Calculated properties

| Compound | Space group | experiment | Theory | Result |
|---|---|---|---|---|
| cubic RhCoMnGe | F-43m, #216 | saturation moment per atom = 1.225 μB (LiMgPdSn-type (Y-type) cubic Heusler, 5 K, vibrating sample magnetometry up to 50 kOe) | r²SCAN | Js 1.15 T; spin polarization of the density of states at the Fermi level 73 % |
| cubic MnEuNaH6 | F-43m, #216 | - | r²SCAN | Js 0.62 T |
| monoclinic UPa2Cs2Se6 | C2/m, #12 | - | r²SCAN+rVV10 | Js 0.18 T; spin polarization of the density of states at the Fermi level 100 % |
| PdPt4Ag | P4/mmm | - | r²SCAN | Js 0.093 T; spin polarization of the density of states at the Fermi level -4 % |
| SnTaV2O8 | Cmmm | - | r²SCAN+U | Js 0.26 T; spin polarization of the density of states at the Fermi level 100 % |
| Eu5Sn3S12 | Pmc21 | - | r²SCAN | Js 0.83 T; spin polarization of the density of states at the Fermi level 100 % |
| Y6CoIn2 | Imm2 | - | r²SCAN | Js 0.094 T; spin polarization of the density of states at the Fermi level 72 % |
| skutterudite Fe4CaP12 | - | - | r²SCAN | Js 0.081 T; spin polarization of the density of states at the Fermi level -83 % |
| tetragonal PdAgTl2Cl6 | I4/m, #87 | - | r²SCAN+rVV10 | Js 0.036 T; spin polarization of the density of states at the Fermi level 21 % |
| trigonal GaCoNaF6 | P-31c, #163 | - | r²SCAN+U | Js 0.31 T |
| monoclinic Cr4Ga6Se15 | Cm, #8 | - | r²SCAN | Js 0.24 T |
| NpO2(NO3)2·3H2O | P-1 | - | r²SCAN+rVV10 | Js 0.057 T |